## IrZn5 (Cmmm)
r²SCAN results
volume: 14 Å³/atom

## NbN2F5 (Imm2)
r²SCAN+rVV10 results
volume: 16 Å³/atom

## LaRuIn2 (Cmcm)
r²SCAN results
volume: 23 Å³/atom

## K2Si4O9 (P-1)
r²SCAN results
volume: 16 Å³/atom
measured: K2Si4O9 (P63/m): volume = 12.00 Å³/atom (diffraction)

## Er3Pt (Pnma)
r²SCAN results
volume: 26 Å³/atom

## Ag2SrTeSe4 (Imma)
r²SCAN+rVV10 results
volume: 25 Å³/atom

## WNb (P4/nmm)
r²SCAN results
volume: 17 Å³/atom

## Mg2InBi (P4/mmm)
r²SCAN+rVV10 results
volume: 25 Å³/atom

## Pu2UK3S6 (C2/m)
r²SCAN+rVV10 results
volume: 27 Å³/atom

## ZrAuBa2S5 (Cmc21)
r²SCAN+rVV10 results
volume: 25 Å³/atom

## Cs2TeS4 (C2/m)
r²SCAN+rVV10 results
volume: 32 Å³/atom

## FrAuTl2 (Cmcm)
r²SCAN results
volume: 36 Å³/atom

## Pt2Rh5Mo (Pbam)
r²SCAN results
volume: 14 Å³/atom

## VSrK2B5O12 (P21)
r²SCAN results
volume: 13 Å³/atom
measured: volume = 12.98 Å³/atom (296 K, diffraction)

## C9H21ClF3N3Si (R3c)
r²SCAN+rVV10 results
volume: 8 Å³/atom

## Sn3InAg4Sr2 (P-4m2)
r²SCAN results
volume: 25 Å³/atom

## Ti4GeAsN2 (P-6m2)
r²SCAN results
volume: 13 Å³/atom

## ReTmBa2O6 (Fm-3m)
r²SCAN results
volume: 14 Å³/atom

## C5H5BrClN (Pca21)
r²SCAN+rVV10 results
volume: 12 Å³/atom
measured: volume = 12.89 Å³/atom (297 K, diffraction)

## Cs3PmP2O8 (P-3m1)
r²SCAN results
volume: 18 Å³/atom

## SnFe2P (Pmmn)
r²SCAN results
volume: 15 Å³/atom

## BaMoP2O8 (P-3)
r²SCAN+U results
volume: 14 Å³/atom
measured: BaMoP2O8 (C2/m): volume = 14.06 Å³/atom (diffraction)

## Pt2GeSi (P21/m)
r²SCAN results
volume: 16 Å³/atom

## CaCu5Ge2 (Immm)
r²SCAN results
volume: 15 Å³/atom

## Nb3SeBr7 (P3m1)
r²SCAN+rVV10 results
volume: 26 Å³/atom

## C15H9BrMnN3O3 (P-1)
r²SCAN+rVV10 results
volume: 11 Å³/atom

## Na3Ca2AmO6 (C2/m)
r²SCAN results
volume: 14 Å³/atom

## PuCa2NaO6 (P21/c)
r²SCAN results
volume: 14 Å³/atom

## C6H4N4O3Zn (P21/c)
r²SCAN+rVV10 results
volume: 10 Å³/atom
measured: volume = 10.70 Å³/atom (293 K, diffraction)

## HfPuCa2N4 (P2/m)
r²SCAN results
volume: 14 Å³/atom

## Mg2Zn5Ga3 (Ibam)
r²SCAN results
volume: 17 Å³/atom

## Au4Mg7Ba3 (C2/m)
r²SCAN results
volume: 26 Å³/atom